Al7Ga2P3As6 (space group Cm) was studied in PBE, where its volume equals 23 Å³ per atom. MnFe3 (space group R-3m, no. 166) was studied in PET-OMat-S (machine-learned potential), where its volume equals 11 Å³ per atom. Within rigid-ion Morse (force field), spinel nickel orthogermanate is found to have a volume of 10 Å³ per atom. Within SevenNet-l3i5 (machine-learned potential), InAl2N2As (space group P3m1, no. 156) is found to have a volume of 16 Å³ per atom. Within PET-OMat-S (machine-learned potential), Co2NiSi6 (space group P-3m1, no. 164) is found to have a volume of 13 Å³ per atom. Within LDA, Ge3SnSi2N8 (space group P1) is found to have a volume of 11 Å³ per atom. SnSi2Ge3 (space group I-4m2) was studied in PET-OMAD-S (machine-learned potential), where its volume equals 23 Å³ per atom. Within PBEsol, LaIrP (space group I41md, no. 109) is found to have a volume of 20 Å³ per atom. ZrSn2S6 (space group C2/m, no. 12) was studied in PBE+D3(BJ), where its volume equals 22 Å³ per atom. Within PBEsol, Ba2ZrTiO6 (space group Fm-3m, no. 225) is found to have a volume of 14 Å³ per atom. Within PBEsol, L21 LuCu2In is found to have a volume of 17 Å³ per atom. In experiments on it, the volume is 17.24 Å³/atom (diffraction). Within PBE, InGaSc2O6 (space group Cm, no. 8) is found to have a volume of 13 Å³ per atom. Zn3SiGe2N6 (space group C2/m) was studied in LDA, where its volume equals 9 Å³ per atom. Within PBEsol, SrPbZrHfO6 (space group I-4) is found to have a volume of 14 Å³ per atom. Within CHGNet 0.3.0 (machine-learned potential), alpha-elemental gallium (remark: doubtful: it relaxed to a cell whose proportions differ from the given one's by over 8%) is found to have a volume of 21 Å³ per atom. When it is measured, the volume is 19.47 Å³/atom (diffraction). TaNbN (space group P4/nmm, no. 129) was studied in PBE, where its volume equals 13 Å³ per atom.